{"compound": "CuAlSSe", "space_group": "Pmm2", "method": "PBEsol", "lowest optical phonon frequency at Γ (imaginary shown as negative) [1/cm]": 80.09}
{"compound": "monoclinic Th₂P₂SeS", "space_group": "#11", "system": "at p = 4 GPa", "method": "LDA", "mean density of states in a window of roughly ±0.4 eV centred on E_F [states/eV per atom]": 0.281}
{"compound": "rhombohedral BaPb₃", "space_group": "#166", "method": "LDA", "mean density of states in a window of roughly ±0.4 eV centred on E_F [states/eV per atom]": 0.512}
{"compound": "monoclinic InGaScAlO₆", "space_group": "#8", "method": "PBE", "cell volume per atom [A^3/atom]": 12.1}
{"compound": "orthorhombic AgTlTe", "space_group": "#62", "system": "(001)-plane biaxial strain: +0.8%", "method": "PBE", "remark": "doubtful", "hole effective mass m_h* harmonically averaged over directions [m0]": 0.603}
{"compound": "Cd2GaIn3O8", "space_group": "R-3m", "method": "r2SCAN", "cell volume per atom [A^3/atom]": 13.4}
{"compound": "orthorhombic CdGeO₂Cl₂", "space_group": "#25", "method": "LDA", "average electron effective mass [m0]": 0.26}
{"compound": "cubic titanium monosulfide", "space_group": "#216", "method": "r2SCAN", "mean density of states in a window of roughly ±0.2 eV centred on E_F [states/eV per atom]": 1.291, "average Fermi velocity [10⁵ m/s]": 2.466, "degree of spin polarisation around E_F [%]": 61.59, "largest local spin magnetic moment μ_spin [Bohr magnetons]": 0.979}
{"compound": "orthorhombic HfCo₅NiGe₆", "space_group": "#35", "system": "at p = 5 GPa", "method": "r2SCAN", "maximum first-shell Hf–neighbour separation r_max [Å]": 3.153}
{"compound": "CrTi3HfN5", "space_group": "I4mm", "method": "LDA", "calculated band gap [eV]": 0.00}
{"compound": "trigonal Co₅Pd₃SiGe₃", "space_group": "#156", "method": "MACE-MPA-0 (machine-learned potential)", "Voigt–Reuss–Hill shear modulus [GPa]": 25.34, "aggregate Young's modulus Y (VRH) [GPa]": 72.21, "elastic stiffness constant C11 [GPa]": 249.1, "elastic stiffness constant C12 [GPa]": 196.0, "elastic stiffness constant C13 [GPa]": 120.2, "elastic stiffness constant C33 [GPa]": 160.9}
{"compound": "tetragonal Co₄NiSi₁₀", "space_group": "#139", "method": "SevenNet-l3i5 (machine-learned potential)", "cell volume per atom [A^3/atom]": 12.9}
{"compound": "monoclinic TaVO₅", "space_group": "#6", "system": "at p = 10 GPa", "method": "PBE", "hole effective mass m_h* harmonically averaged over directions [m0]": 1.768}
{"compound": "orthorhombic Au₂NiIn", "space_group": "#47", "method": "revTPSS", "remark": "doubtful: it includes the strain energy of another functional's geometry", "E_form [eV/atom]": -0.09}
{"compound": "Li4AgF5", "space_group": "C2/m", "system": "+1.5% biaxial strain in the (001) plane", "method": "PET-MAD-S 1.6+D3(BJ) (machine-learned potential)", "ΔE vs. the undeformed cell [meV/atom]": 1.423, "direction-averaged in-plane stress σ_ip (positive for tension) [GPa]": 1.540}
{"compound": "orthorhombic K₂TiAs₂", "space_group": "#72", "method": "PBE", "average electron effective mass [m0]": 1.79}
{"compound": "hexagonal Ta₆AsP₅", "space_group": "#189", "system": "+3% strain along the [0001] axis, no transverse cell relaxation", "method": "PBE", "calculated band gap [eV]": 0.00}
{"compound": "rhombohedral MgHgSe₂", "space_group": "#160", "method": "SevenNet-l3i5 (machine-learned potential)", "lowest optical phonon frequency at Γ (imaginary shown as negative) [1/cm]": 38.50}
{"compound": "Ir2CoSn7", "space_group": "I4/mmm", "method": "PBE", "unit-cell edge length a [Å]": 9.478, "length of lattice vector c [Å]": 9.375}
{"compound": "monoclinic Ga₆P₃As₂Sb", "space_group": "#8", "method": "r2SCAN", "remark": "doubtful: it includes the strain energy of another functional's geometry", "E_form [eV/atom]": -0.41}
{"compound": "rhombohedral GeSi₄", "space_group": "#160", "system": "(0001)-plane biaxial strain: +1.5%", "method": "GFN1-xTB (tight binding)", "hole effective mass m_h* harmonically averaged over directions [m0]": 0.300, "ΔE vs. the undeformed cell [meV/atom]": 5.295, "direction-averaged in-plane stress σ_ip (positive for tension) [GPa]": 2.449}
{"compound": "SrCd3O4", "space_group": "R-3m", "method": "SevenNet-l3i5+D3(BJ) (machine-learned potential)", "E_form [eV/atom]": -1.52}
{"compound": "LaGaO3", "space_group": "Imma", "system": "+1.5% uniaxial strain along [001], other dimensions held", "method": "MACE-MPA-0+D3(BJ) (machine-learned potential)", "ΔE vs. the undeformed cell [meV/atom]": 2.754, "uniaxial stress (+ tensile, − compressive) [GPa]": 4.881}
{"compound": "antifluorite magnesium stannide", "space_group": "#225", "system": "at p = 4 GPa", "method": "GW (G₀W₀@PBE)", "calculated band gap [eV]": 0.35, "observed": "Mg2Sn (antifluorite, Fm-3m) at ambient pressure: band gap 0.21 eV (298 K)"}
{"compound": "tetragonal In₅P₃Sb₂", "space_group": "#119", "method": "PBEsol", "calculated band gap [eV]": 0.00}
{"compound": "rhombohedral KTiPCl", "space_group": "#160", "system": "-3% uniaxial deformation along [0001]", "method": "PBEsol", "unit-cell edge length a [Å]": 3.735, "length of lattice vector c [Å]": 21.35, "theoretical density [g/cm^3]": 2.963, "average nearest-neighbor distance [Å]": 2.658, "minimum first-shell distance around Cl [Å]": 2.734, "maximum first-shell Cl–neighbour separation r_max [Å]": 2.734}
{"compound": "orthorhombic PtSn₄", "space_group": "#68", "system": "(001)-plane biaxial strain: +0.5%", "method": "PET-OMat-S (machine-learned potential)", "cell volume per atom [A^3/atom]": 25.0, "observed": "unstrained PtSn4 (Ccce): volume 23.39 Å³/atom (diffraction)"}
{"compound": "hexagonal W₂MoN₃", "space_group": "#187", "method": "PBEsol", "compression modulus [GPa]": 387}
{"compound": "bcc iron", "method": "r2SCAN", "net magnetic moment μ [Bohr magnetons per atom]": 2.67, "observed": "saturation moment per atom 2.216 μB (near 0 K)"}
{"compound": "titanium nitride", "method": "PBE", "cell volume per atom [A^3/atom]": 9.6, "observed": "volume 9.51 Å³/atom (diffraction)"}
{"compound": "trigonal Si₇C", "space_group": "#156", "system": "+1.6% strain along the [112̄0] axis, no transverse cell relaxation", "method": "rev-vdW-DF2", "remark": "doubtful: it includes the strain energy of another functional's geometry", "ΔE vs. the undeformed cell [meV/atom]": 2.713}
{"compound": "orthorhombic SrHgPCl", "space_group": "#25", "method": "PBE", "remark": "without LO-TO splitting", "highest-frequency Γ mode without LO–TO splitting [1/cm]": 340}